crystal, space group, system, measured, method, "ωp,intra [eV]"
δ-niobium nitride, -, -, "NbN (Fm-3m): plasma energy 8.89 eV (film, Drude-Lorentz fit to a published dielectric function)", "r2SCAN, from the optical spectrum", 10.01
Hf4C3N, Pm-3m, -, -, "r2SCAN, from the optical spectrum", 5.03
MgPtGe, F-43m, -, -, "r2SCAN, from the optical spectrum", 7.29
LiSc3O3, Pm-3m, -, -, "r2SCAN, from the optical spectrum", 3.15
YAl2C2, P-3m1, -, -, "r2SCAN, from the optical spectrum", 4.85
TbCu4Au, F-43m, -, -, "r2SCAN, from the optical spectrum", 3.44
Sr2LaY2Se4I2, I4mm, -, -, "r2SCAN+rVV10, from the optical spectrum", 2.86
Cu2In9O2N6, I-4m2, -, -, "r2SCAN, from the optical spectrum", 2.80
Ho2Fe3Si5, P4/mnc, "wavelength: 250, thickness: 10", -, "r2SCAN, from the optical spectrum", 1.27
Y4ON3, Pm-3m, -, -, "r2SCAN, from the optical spectrum", 4.41
Ba3Ag2, R-3, -, -, "r2SCAN, from the optical spectrum", 1.73
LiY2MgSn2Bi2, P-4m2, -, -, "r2SCAN+rVV10, from the optical spectrum", 3.70